Task: estimate the HSE result for tetragonal CuGa₃P₂S₂ (P-4m2).
Answer: volume 19.7 Å³ per atom

Q: What does r²SCAN give for Ba2MgCdGa6 (C222)?
A: The volume is 23.7 Å³ per atom.

Q: What does GGA-PBEsol give for tetragonal CsBe₄P₃ (P4/mmm) (under 4 GPa)?
A: The volume is 15.5 Å³ per atom.

Task: estimate the GGA-PBEsol result for triclinic Cd₆TeS₅ (P1).
Answer: volume 23.1 Å³ per atom

Experiment gives La2Zr2O7 (Fd-3m) a volume of 14.26 Å³/atom (diffraction).
Q: What does TM give for monoclinic La₂Zr₂O₇ (C2/m)?
A: The volume is 18.0 Å³ per atom.

Task: estimate the r2SCAN+D3(BJ) result for Hf2SnSSe5 (P3m1).
Answer: volume 25.1 Å³ per atom

Task: estimate the PET-OMAD-S (machine-learned potential) result for monoclinic GaIn₃As₄ (P2/m) (under 1.5 GPa).
Answer: volume 21.6 Å³ per atom

Q: What does r²SCAN give for monoclinic Pb₂HfTiO₆ (Cm)?
A: The volume is 14.2 Å³ per atom.

Task: estimate the WC result for tetragonal Sr₂SeS (P4/mmm).
Answer: volume 28.5 Å³ per atom

Task: estimate the r²SCAN result for monoclinic Pt₃Si (C2/m).
Answer: volume 14.9 Å³ per atom

Q: What does r²SCAN give for orthorhombic Fe₂Pd₄CuPt (Cmmm) (under 12 GPa)?
A: The volume is 13.3 Å³ per atom.

Q: What does GGA-PBEsol give for orthorhombic Cu₂GeS₃ (Imm2) (+2.4% [001] uniaxial strain)?
A: The volume is 18.0 Å³ per atom.

Q: What does MACE-MPA-0 (machine-learned potential) give for rhombohedral Mg₃AlGaO₆ (R3m)?
A: The volume is 11.3 Å³ per atom.

Q: What does r²SCAN give for tetragonal Y₂ScInN₄ (P4mm) (+1% (001) biaxial strain)?
A: The volume is 13.6 Å³ per atom.

Task: estimate the GGA-PBEsol result for NbNi2 (Cmcm) (+0.8% biaxial strain in the (001) plane).
Answer: volume 12.9 Å³ per atom

Experimentally, unstrained HgMoO4 (C2/c) has a volume of 13.58 Å³/atom (diffraction).
Q: What does MACE-MPA-0 (machine-learned potential) give for monoclinic HgMoO₄ (C2/c) (+1.2% (100) biaxial strain)?
A: The volume is 15.2 Å³ per atom.

Q: What does PET-OMat-S (machine-learned potential) give for Rb2Ag2HfS4 (C222)?
A: The volume is 28.6 Å³ per atom.

Experiment gives unstrained InSb (F-43m) a volume of 33.98 Å³/atom (diffraction).
Q: What does r2SCAN+D4+SOC give for wurtzite InSb (P63mc) (+0.75% uniaxial strain along [0001])?
A: The volume is 35.0 Å³ per atom.

Task: estimate the DFT-LDA result for GaAlB2P4 (Pm) (-2.4% biaxial strain in the (100) plane).
Answer: volume 14.8 Å³ per atom

Task: estimate the HSE result for cubic RuNiZnGa (F-43m).
Answer: volume 12.7 Å³ per atom

Q: What does r²SCAN give for rhombohedral Hf₂ZnGa₃ (R-3m)?
A: The volume is 16.4 Å³ per atom.

Q: What does PET-MAD-S 1.6 (machine-learned potential) give for rhombohedral Sb₃Al₂PAs₄ (R3m)?
A: The volume is 29.8 Å³ per atom.

Task: estimate the optPBE-vdW result for orthorhombic SiSSe (Cmmm) (under 4 GPa).
Answer: volume 22.1 Å³ per atom

Q: What does GGA-PBEsol give for rhombohedral SrMgSe₂ (R-3m) (+0.5% (0001) biaxial strain)?
A: The volume is 24.9 Å³ per atom.